hybrid DFT (HSE06) run on rhombohedral Ag₃Bi₂CsRb₂ in R3̄m finished: calculated bandgap = 1.55 eV
DFT (r2SCAN) run on monoclinic Ag₂O₄RuZn in C2/m finished: volumetric mass density = 7.88 g/cc, E_hull (compound itself excluded from the hull) = 222 meV per atom, cohesive energy per atom = 3.80 eV/atom, D(EF) = 0.41 per eV per atom
r2SCAN+rVV10 run on α-PtO2 in P-3m1 finished: volume per atom = 11.3 A^3/atom
DFT (r2SCAN) run on hexagonal Pb₃SiZr₅(0001) surface in P6₃/mcm finished: E_vac − EF = 3.48 eV
r2SCAN+U run on tetragonal B₂CuO₄ in P4₂/mnm finished: magnetic moment = 0.00 Bohr magnetons per atom
DFT (r2SCAN) run on Fe2AlB2 in Cmmm finished: calculated bandgap = 0.00 eV [observed: band gap 0 eV (metallic, no gap)]
r2SCAN+U run on tetragonal Cr₂O₆Re in P4₂/mnm finished: ΔHf = -2.14 eV/atom
DFT (r2SCAN) run on tetragonal AsCo₄Mn₂Sb in P4/mmm finished: magnetic moment = 1.50 Bohr magnetons per atom
r2SCAN+rVV10 run on TiP3N6 in C2/c finished: volume per atom = 10.5 A^3/atom
DFT (r2SCAN) run on monoclinic Mn₄N₃ in C2/m finished: volume per atom = 10.3 A^3/atom
r2SCAN+rVV10 run on Ag2CuPO4 in P21/m finished: ΔHf = -1.26 eV/atom
r2SCAN+rVV10 run on KTlBr4 in Pnma, (100) surface finished: surface energy per unit area = 0.20 J/m²
DFT (r2SCAN) run on orthorhombic AgGe₄Mn₅ in Pmm2 finished: volumetric mass density = 6.73 g/cc, E_hull (compound itself excluded from the hull) = 67 meV per atom, cohesive energy per atom = 3.54 eV/atom, D(EF) = 0.48 per eV per atom
DFT (PBEsol) run on cubic BOs₃U(110) surface in Pm3̄m finished: surface energy per unit area = 2.44 J/m²
DFT (r2SCAN) run on monoclinic In₂Si₂Sn₃ in Pm finished: magnetic moment = 0.00 Bohr magnetons per atom
diffusion Monte Carlo on cohesion (with LDA's fixed nodes, against r2SCAN) run on trigonal BaO₆Sb₂ in P3̄1m finished: diffusion Monte Carlo correction to the cohesive energy = 0.04 eV/atom
r2SCAN+U run on tetragonal LiO₄VY in P4̄2₁m finished: calculated bandgap = 1.32 eV
r2SCAN+rVV10 run on triclinic CoIrPt₂Te₆ in P1̄ (remark: the magnetic order is undecided) finished: magnetic moment = 0.14 Bohr magnetons per atom
DFT (r2SCAN) run on orthorhombic Au₂NV in Imm2 finished: volumetric mass density = 14.55 g/cc, E_hull (compound itself excluded from the hull) = 121 meV per atom, cohesive energy per atom = 4.63 eV/atom, D(EF) = 0.22 per eV per atom
DFT (r2SCAN) run on monoclinic BiO₄P(201̄) surface in C2/c (remark: perhaps lowered by a distortion) finished: surface energy per unit area = 0.52 J/m²
DFT (r2SCAN) run on monoclinic La₃Si₅Y₂ in C2/m (remark: the magnetic order is undecided) finished: maximum magnetic moment on an individual atom = 0.13 μ_B, saturation magnetic polarisation Js = 0.00 T, absolute value of the spin polarization at EF = 0.00 %, ferromagnetic stabilization energy relative to the lowest competing magnetic order = -3 meV per magnetic atom
r2SCAN, harmonic run on rhombohedral H₆ThY₃ in R3̄m finished: softest optical mode frequency at the Γ point (r2SCAN, negative for an unstable mode) = 66 cm^-1, maximum Γ-point phonon frequency ω_max (r²SCAN, no non-analytic term correction) = 1140 cm^-1, lowest r2SCAN vibrational frequency among modes that double the unit cell (negative for an imaginary mode) = 34 cm^-1, frequency of the most unstable phonon mode from r2SCAN (negative, or 0 if all modes are stable) = 0 cm^-1, max. phonon freq. (r2SCAN) = 1144 cm^-1, r2SCAN phonon frequency averaged over all modes = 669 cm^-1
DFT (r2SCAN) run on NbNiSi in Pnma, (013) surface, no spin finished: E_vac − EF = 4.39 eV
DFT (r2SCAN) run on trigonal Fe₂Rh₃Si in P3̄m1 finished: volume per atom = 13.0 A^3/atom